Simulation summary

[r²SCAN] La2Pt3Ge5 [No. 129]: ΔEf = -0.9 eV/atom
[r²SCAN] CsNiPd4As3 [No. 63]: ΔEf = -0.4 eV/atom
[PBEsol+DMFT at 600 K with a fixed double counting, paramagnetic] Co2Si-type Fe2P, double counting: fixed, kelvin: 600: Eg (DMFT, paramagnetic) = 0.0 eV, effective mass enhancement from dynamical mean-field theory = 3.0, γ_DMFT per f.u. = 44.6 mJ/(mol K²), maximum persistent local magnetic moment along one axis in the paramagnetic state (DMFT) = 1.6 Bohr magnetons, largest single-axis instantaneous local moment from dynamical mean-field theory = 2.22 Bohr magnetons; vs measured: Fe2P (P-62m): band gap 0 eV (metallic, no gap)
[r²SCAN] Na3BO3 [P21/m]: computed band gap = 2.8 eV
[r²SCAN, from the elastic constants] Hf2NiPt [No. 38]: longitudinal sound velocity vl (polycrystalline average) = 4.13 km s⁻¹, polycrystalline shear wave velocity vs = 1.91 km s⁻¹, ΘD (elastic) = 243 K
[r²SCAN] kesterite Cu2ZnSnSe4: ΔEf = -0.5 eV/atom; vs measured: formation enthalpy -391.91 kJ/mol (298 K, calorimetry from elements)
[r²SCAN+rVV10] HgIn2SeS3 [No. 46]: volume = 24 Å3/atom
[PBE] Sb5As3O12 [No. 1]: net magnetic moment μ = 0.0 μB/atom
[r²SCAN+U] PdVF6 [P2/m]: maximum local moment m_max = 1.24 Bohr magnetons, saturation magnetization = 0.00 T, energy change from FM to the most stable non-FM ordering = -47 meV per magnetic atom
[r²SCAN] Gd(OH)2Cl [No. 11]: ΔEf = -2.3 eV/atom
[r²SCAN] Ca2MgTl [No. 225]: net magnetic moment μ = 0.0 μB/atom
[r²SCAN] RbCaBr3 [No. 62]: ΔEf = -2.2 eV/atom